Task: estimate the SevenNet-0 (machine-learned potential) result for Al2AgCuMg2 in C2/m.
Answer: mean atomic volume 17.2 Å3/atom

Task: estimate the optB88-vdW result for Cu2Mg2Ba in I4/mmm.
Answer: minimum optical phonon frequency ω_min at the Γ point (imaginary modes negative) 97.63 cm^-1

Task: estimate the GGA-PBEsol result for PbCd2S2Te in P3m1.
Answer: mean atomic volume 31.0 Å3/atom

Task: estimate the GLLB-SC result for SnGa2MgN4 in I-42m.
Answer: CBM effective mass 0.18 m0

Q: What does r²SCAN give for In5SnBi3Te in P1?
A: The formation energy per atom is -0.14 eV/atom.

Task: estimate the SevenNet-0 (machine-learned potential) result for KPS in P2_1/m.
Answer: polycrystalline shear modulus in the Voigt-Reuss-Hill approximation 8.97 GPa, aggregate Young's modulus Y (VRH) 22.95 GPa, Poisson's ratio from the Hill-averaged bulk and shear moduli 0.280, polycrystalline P-wave velocity 3.886 km s⁻¹, transverse wave speed c_T in a polycrystalline solid 2.150 km s⁻¹ and Θ_D (elastic) 231.7 K

Q: What does GGA-PBEsol give for Sr4LiB3N6 in Im-3m?
A: The mean atomic volume is 14.5 Å3/atom.
In experiments on it, the volume is 14.80 Å³/atom (diffraction).

Task: estimate the LDA result for PtRb2 in Fm-3m.
Answer: elastic constant C44 6.15 GPa, Poisson's ratio from the Hill-averaged bulk and shear moduli 0.331, polycrystalline P-wave velocity 2.279 km s⁻¹, transverse wave speed c_T in a polycrystalline solid 1.146 km s⁻¹ and Θ_D (elastic) 115.9 K

Q: What does AM05 give for ScLaS2 in R3m?
A: The electronic density of states near the Fermi level (within about 0.2 eV) is 0.348 states/eV per atom.

Q: What does GW (G₀W₀@r²SCAN) give for Se in C222_1?
A: The calculated band gap is 2.32 eV.
In the lab, Se (hexagonal selenium, P3121) shows a band gap of 1.8 eV (quoted experimental value).

Q: What does r²SCAN give for Al4CuIr2 in R-3m (under +2.25% shear between [1-100] and [11-20])?
A: The minimum optical phonon frequency ω_min at the Γ point (imaginary modes negative) is 71.59 cm^-1.

Task: estimate the GGA-PBEsol result for AgIn2AsS2 in I-4m2 (at 1 GPa) (remark: without LO-TO splitting).
Answer: highest phonon wavenumber at q = 0 (without LO–TO splitting) 296 cm^-1

Task: estimate the r²SCAN+rVV10+SOC result for CdHg2ZnTe4 in Pmm2.
Answer: formation energy per atom -0.34 eV/atom

Q: What does HSE give for CuSi2P3 in Imm2?
A: The calculated minimum direct band gap is 0.292 eV.

Q: What does LDA give for PtWV6 in I4/mmm?
A: The electronic density of states near the Fermi level (within about 0.2 eV) is 0.745 states/eV per atom.

Task: estimate the DD-RSH-CAM result for In3AlP4 in I-42m (on the lattice of In3AlAs4).
Answer: calculated band gap 1.22 eV
Experiment gives In3AlP4 (alloy, P63mc) a band gap of 2.05 eV (nanostructure, 300 K, cathodoluminescence).

Q: What does r²SCAN give for ZnAu2CaSr in Imm2 (under uniaxial strain of +2% in the [001] direction, other dimensions fixed)?
A: The minimum optical phonon frequency ω_min at the Γ point (imaginary modes negative) is 53.54 cm^-1.

Task: estimate the BLYP result for ordered MgSi0.5Ge0.5Se3 in R3.
Answer: calculated band gap 0.00 eV

Q: What does GGA-PBEsol give for MgCdZn2S4 in I-42m (-0.75% uniaxial strain along [110])?
A: The mean atomic volume is 21.2 Å3/atom.

Task: estimate the HSE result for Pb2O3 in P2_1/c (P = 4 GPa).
Answer: calculated band gap 2.04 eV

Task: estimate the HISS+SOC result for Rh6TaHf in P4/mmm.
Answer: mean atomic volume 14.4 Å3/atom

Q: What does HSE give for MoCaO4 in P2/c?
A: The formation energy per atom is -2.50 eV/atom.
Experimentally, MoCaO4 (I41/a) has a formation enthalpy of -1544.6 kJ/mol, or -2.6681 eV/atom (298 K).

Q: What does GGA-PBEsol give for GeSn2Se2Te in P3m1?
A: The formation energy per atom is -0.32 eV/atom.

Task: estimate the HSEsol result for Heusler SnPd2Y (P = 10 GPa).
Answer: electronic density of states near the Fermi level (within about 0.2 eV) 0.390 states/eV per atom and avg. Fermi velocity v_F 6.176 10⁵ m/s